First-principles data

We ran PET-MAD-S 1.6+D3(BJ) (machine-learned potential) on Li$_2$CaMgBr$_4$Cl$_2$ [P1, no. 1] (-1% axial strain in the [010] direction) and found that its volume per atom is 24.0 Å³ per atom.
We ran LAK on LiAgAlGaS$_4$ [I-4, no. 82] and found that its volume per atom is 21.1 Å³ per atom.
When InCuSn [F-43m] is calculated with HSE06 hybrid DFT, the volume per atom is 21.8 Å³ per atom.
We ran DFT-LDA on GeAs$_2$Te$_4$ [R-3m, no. 166] and found that its volume per atom is 26.3 Å³ per atom.
When SOF2 [Pca21] is calculated with rVV10, the volume per atom is 16.3 Å³ per atom.
We ran DFT (PBEsol) on CoMn$_2$Ni [P4/mmm, no. 123] (remark: not the ground state) and found that its volume per atom is 10.3 Å³ per atom.
We ran BEEF-vdW on LaCu$_2$Zn$_2$ [I4/mmm, no. 139] (biaxially strained by +3% in the (110) plane) and found that its volume per atom is 19.5 Å³ per atom.
We ran PET-OMAD-S (machine-learned potential) on CuSbS [Pnma] and found that its volume per atom is 21.7 Å³ per atom.
We ran PET-OMat-S (machine-learned potential) on ordered Mg$_{0.25}$Hg$_{0.5}$Zn$_{0.25}$Se [P-42m, no. 111] and found that its volume per atom is 27.9 Å³ per atom.
We ran DFT (PBEsol) on Mg3CdO4 [R-3m] and found that its volume per atom is 10.3 Å³ per atom.
We ran DFT (PBEsol) on BaGe3Si [I4mm] and found that its volume per atom is 22.7 Å³ per atom.
We ran PET-MAD-S 1.6 (machine-learned potential) on Au [Fm-3m] (+3% uniaxial strain along [001]) and found that its volume per atom is 17.9 Å³ per atom. In the lab, unstrained Au (Fm-3m) shows a volume of 16.96 Å³/atom (diffraction).
We ran MS-PBEl on Sr$_2$Cu [Pnnm, no. 58] and found that its volume per atom is 41.4 Å³ per atom.
We ran DFT-LDA on LaAl$_2$In$_3$Te$_6$ [Cm, no. 8] and found that its volume per atom is 29.3 Å³ per atom.
We ran PET-OMat-S (machine-learned potential) on NaLiAu2Pb2Te4 [P2] (-3% uniaxial strain along [100]) and found that its volume per atom is 31.5 Å³ per atom.
When YZrIn [P6$_3$/mmc, no. 194] is calculated with r2SCAN meta-GGA, the volume per atom is 25.2 Å³ per atom.
When HfZrMoIr [P4mm, no. 99] is calculated with MACE-MPA-0 (machine-learned potential), the volume per atom is 18.1 Å³ per atom.
When Ca2SnBi [P4/mmm] is calculated with BEEF-vdW, the volume per atom is 30.7 Å³ per atom.
We ran HSE06 hybrid DFT on FeB-type HfSi [Pnma, no. 62] and found that its volume per atom is 17.0 Å³ per atom. Measurements on HfSi (Pnma) find a volume of 16.97 Å³/atom (diffraction).
When Ti$_5$VNiPd [Pmm2, no. 25] (biaxially strained by +1.5% in the (100) plane) is calculated with r2SCAN meta-GGA, the volume per atom is 15.3 Å³ per atom.
When HfMo$_3$ [P4/mmm, no. 123] is calculated with PET-OMAD-S (machine-learned potential), the volume per atom is 16.3 Å³ per atom.
We ran rigid-ion Morse (force field) on SrCu2O2 [I41/amd] (-1% uniaxial strain along [001]) (remark: doubtful: it relaxed to a cell whose proportions differ from the given one's by over 8%) and found that its volume per atom is 13.6 Å³ per atom.
When BeSiP$_2$ [I-42d, no. 122] is calculated with r2SCAN meta-GGA, the volume per atom is 16.7 Å³ per atom.
We ran optB86b-vdW on TiSnPtSe$_6$ [P312, no. 149] (at 3 GPa) and found that its volume per atom is 22.0 Å³ per atom.